Simulation summary

- monoclinic Sr2BiSbO6 (space group C2/m): WC (remark: doubtful) hole mass (harmonic mean over directions) 1.119 m_e
- cubic NaYCo4O8 (space group F-43m): r2SCAN mean electron effective mass 1.03 m_e
- orthorhombic SrLaVO4 (space group Cmmm): r2SCAN volume 13.5 Å³/atom
- trigonal Mo3Co4Sn2 (space group P-3m1), applied [1-100]–[0001] shear of +2.25%: WC net magnetic moment 0.66 μB/atom
- orthorhombic Sr2La2CuAgO8 (space group Amm2): PBEsol volume 13.6 Å³/atom
- tetragonal FeIn3 (space group P42/mnm), in the unit cell of RuIn3: r2SCAN net magnetic moment 0.52 μB/atom
- tetragonal Cs3TiF6 (space group I4/mmm): LDA largest spin moment on one atom 0.778 μB
- monoclinic Na2YAsO4 (space group P2/m): DD-PBE0 computed band gap 2.79 eV
- K3Cd2F7 (space group I4/mmm), on the lattice of K3Zn2F7: GW (G₀W₀@HSE06) computed band gap 7.18 eV
- orthorhombic In2B2N3As (space group Imm2): PBEsol volume 13.1 Å³/atom
- tetragonal BaZnBiSb (space group I4/mmm): PET-OMat-S (machine-learned potential) elastic constant C44 19.68 GPa, Poisson's ratio (Hill average) 0.244, longitudinal speed of sound in a polycrystal 2.961 km/s, transverse speed of sound in a polycrystal 1.724 km/s, elastic Debye temperature 179.2 K
- monoclinic Co3CuAl4 (space group P2/m): r2SCAN lattice constant a 4.058 Å, lattice constant b 2.801 Å, lattice constant c 8.415 Å, density 6.103 g/cm³, mean distance to the nearest neighbour 2.438 Å, β of the conventional cell 97.90 °
- orthorhombic Ba2PdS (space group Imma): HSE06 energy relative to the R-3m order -4.877 meV/atom
- monoclinic Ti7C2N5 (space group C2/m), under 8 GPa: LDA density of states within about 0.4 eV of the Fermi level 0.344 states/eV per atom
- monoclinic BaHfAsPO8 (space group Cm), +0.8% (100) biaxial strain: PBEsol volume 15.4 Å³/atom
- tetragonal K2MgH4 (space group I4/mmm): SevenNet-0 (machine-learned potential) volume 16.0 Å³/atom; vs experiment: volume 15.82 Å³/atom (diffraction)
- monoclinic CoAg2Cu2Al5 (space group Cm): LDA (remark: doubtful: it includes the strain energy of another functional's geometry) formation energy -0.23 eV/atom
- hexagonal H4FeNBr3 (space group P63): r2SCAN formation energy -0.69 eV/atom
- rhombohedral Mg2NiGaO6 (space group R3), +1% (0001) biaxial strain: r2SCAN lattice constant a 5.069 Å, lattice constant c 12.99 Å, density 4.703 g/cm³, mean distance to the nearest neighbour 1.914 Å, shortest distance from O to its first shell of neighbours 1.866 Å, longest distance from O to its first shell of neighbours 2.121 Å
- AuNiF6 (space group R-3): MS0 density of states within about 0.4 eV of the Fermi level 0.367 states/eV per atom, spin polarisation near the Fermi level -85.73 %, largest spin moment on one atom 1.625 μB
- BiOF (space group R-3m): HSE06 volume 15.6 Å³/atom; vs experiment: BiOF (P4/nmm): volume 14.57 Å³/atom (diffraction)
- SnPtO4 (space group Cmmm): HSEsol computed band gap 1.56 eV
- rhombohedral Zr4C3P (space group R-3m): HSE06 density of states within about 0.2 eV of the Fermi level 0.128 states/eV per atom, shear modulus (Hill average) 152.3 GPa, Young's modulus (Hill average) 367.3 GPa, elastic constant C11 401.9 GPa, elastic constant C12 108.3 GPa, elastic constant C13 115.2 GPa
- rhombohedral CaB2GeO6 (space group R-3): r2SCAN bulk modulus 143 GPa
- rhombohedral yttrium orthoaluminate (space group R-3c): AM05 formation energy -3.46 eV/atom; vs experiment: YAlO3 (perovskite, Pnma): formation enthalpy -1813.4 kJ/mol (298 K)
- tetragonal AgAlGeS4 (space group I-4), under uniaxial strain of +1% in the [001] direction: TASK onset of strong absorption (10 per μm) 3.360 eV, reflectance at 589 nm 16.43 %, refractive index at 589 nm 2.363, extinction coefficient at 589 nm 0.000, refractive index at 193 nm 2.621, extinction coefficient at 193 nm 1.420
- La2FeAlSe6 (space group Fm-3m): r2SCAN volume 23.8 Å³/atom
- monoclinic Ag2In2STe3 (space group C2), under 3 GPa: HSE06 computed band gap 1.19 eV
- tetragonal Ti7Ru (space group I4/mmm): HISS volume 16.3 Å³/atom
- trigonal TlAlW2O8 (space group P-3m1): PBEsol bulk modulus 43 GPa
- monoclinic Sr3CuPtO6 (space group C2/c): HSE06 net magnetic moment 0.09 μB/atom
- GdCu2 (space group Imma), +3% biaxial strain in the (001) plane: HSEsol density of states within about 0.2 eV of the Fermi level 0.540 states/eV per atom, spin polarisation near the Fermi level 9.96 %, largest spin moment on one atom 7.171 μB